We ran rigid-ion Morse (force field) on tetragonal SrSnO3 (I4/mcm) (at 6 GPa) and found that its cell volume per atom is 13 Å3/atom. When SrSnO3 (Pnma) at ambient pressure is measured, the volume is 13.07 Å³/atom (diffraction).
When tetragonal WCo<sub>4</sub>Al<sub>3</sub> (#139) is calculated with r2SCAN, the net magnetic moment μ is 0.4 μ_B/atom.
When orthorhombic La<sub>3</sub>Pd<sub>4</sub>Pb<sub>4</sub> (#71) is calculated with TM, the theoretical band gap is 0.0 eV.
When orthorhombic Fe<sub>7</sub>Pd (#47) is calculated with rVV10, the bulk modulus is 162 GPa.
When triclinic C<sub>8</sub>H<sub>9</sub>NOS (#2) is calculated with GW (G₀W₀@r²SCAN), the theoretical minimum direct energy gap is 6.007 eV.
We ran SevenNet-0 (machine-learned potential) on orthorhombic Sc<sub>2</sub>NbSbO<sub>8</sub> (#65) (remark: without LO-TO splitting) and found that its maximum zone-center phonon frequency (no LO-TO splitting) is 749 cm^-1.
When YMn2Ga2 (I4/mmm) is calculated with LDA (remark: not the ground state), the formation energy from the elements is -0.2 eV/atom.
We ran PBEsol on tetragonal Sr<sub>3</sub>In<sub>2</sub>O<sub>6</sub> (#139) (under biaxial strain of +0.75% in the (001) plane) and found that its CBM effective mass is 0.28 m_e.
When tetragonal WPt<sub>4</sub>Cu<sub>3</sub> (#139) is calculated with EAM (force field), the lowest optical-branch frequency at the BZ center (negative for an imaginary mode) is 77.44 cm^-1.
We ran PBEsol on hexagonal U<sub>3</sub>Ru<sub>2</sub>NiAl<sub>3</sub> (#189) and found that its cell parameter a is 6.760 Å, its unit cell dimension c is 3.944 Å, its theoretical density is 11.23 g/cc and its average nearest-neighbor distance is 2.654 Å.
When orthorhombic BrI (#63) (under biaxial strain of -1% in the (001) plane) is calculated with HSE06+D3, the cell volume per atom is 41 Å3/atom.
We ran LDA on rhombohedral ordered Hg<sub>0.5</sub>Zn<sub>0.5</sub>S<sub>0.5</sub>Se<sub>0.5</sub> (#160) (+3% biaxial (0001) strain at constant perpendicular cell length) and found that its lowest optical-branch frequency at the BZ center (negative for an imaginary mode) is 39.10 cm^-1.